First-principles data

compound & space group & case & experiment & functional & remark & result \\
\hline
Mg3Cd4SeTe6 & Cm & - & - & PET-OMat-S (machine-learned potential) & - & Hill-averaged shear modulus G_H 12.95 GPa; isotropic Young's modulus in the Voigt–Reuss–Hill (VRH) scheme 34.63 GPa \\
Rb2LiInCl6 & P4/mmm & - & - & PET-OMat-S (machine-learned potential) & - & Hill-averaged shear modulus G_H 9.81 GPa; isotropic Young's modulus in the Voigt–Reuss–Hill (VRH) scheme 24.99 GPa; elastic constant C11 48.86 GPa; elastic constant C12 11.60 GPa; elastic constant C13 9.79 GPa; elastic constant C33 20.26 GPa \\
ZnSe (zinc selenide) & F-43m & using the ZnS cell parameters & unstrained ZnSe (wurtzite, P63mc): band gap 2.8 eV (300 K, direct) & GW (G₀W₀@PBE) & - & calculated minimum direct band gap 3.159 eV \\
AsI3 & R-3 & under 1.5 GPa & - & rev-vdW-DF2 & - & effective mass of electrons 0.37 m_0 \\
ordered Sn0.5Ge0.5S & - & atomically thin sheet, using the SnGeSe2 cell parameters & - & DFT (LDA) & doubtful & ionization potential (IP) 5.04 eV \\
KBiHf2O6 (potassium bismuth hafnium oxide) & Amm2 & - & - & MACE-MPA-0 (machine-learned potential) & - & bulk modulus B 135 GPa \\
In2GaAl2P5 (indium gallium aluminum phosphide) & Cm & biaxially strained by -3% in the (010) plane & - & WC & - & calculated VBM–CBM gap 1.13 eV \\
In3Ge2 (indium germanide) & R-3m & - & - & DFT (LDA) & - & volume per atom 22.3 Å³ per atom \\
K2Na2OI2 & I4/mmm & - & - & DFT (r2SCAN) & - & E_f -1.49 eV/atom \\
YNbO4 (yttrium niobium oxide) & P2/c & (010) in-plane biaxial strain of +1.5%, no out-of-plane cell relaxation & unstrained YNbO4 (C2/c): band gap 4.1 eV & HSE06@PBE & - & calculated VBM–CBM gap 5.34 eV \\
ordered Hf0.25Zr0.75O2 & I-42m & - & - & DFT-PBE & - & volume per atom 11.4 Å³ per atom \\
tetragonal YPO4 & - & +6.75% shear deformation between [100] and [001] & - & DFT (r2SCAN) & - & ΔE vs. the undeformed cell 13.09 meV per atom; shearing stress (τ) 5.161 GPa \\
PtIrGeSi & Pm & - & - & DFT-PBEsol & - & E_f -0.62 eV/atom \\
CuAlSiSe4 & I-4 & - & - & DFT (LDA) & without LO-TO splitting & highest-frequency Γ mode without LO–TO splitting 421 1/cm \\
BaSi2 (barium silicide) & P6/mmm & under 2 GPa & BaSi2 (orthorhombic, Pnma): highest zone-centre phonon 486 cm⁻¹ (film, Raman microscopy) & r2SCAN+D3(BJ) & without LO-TO splitting & highest-frequency Γ mode without LO–TO splitting 456 1/cm \\
SiWO5 & I4mm & - & - & vdW-DF-cx & doubtful & harmonic average of the effective mass of holes over crystal directions 1.393 m_0 \\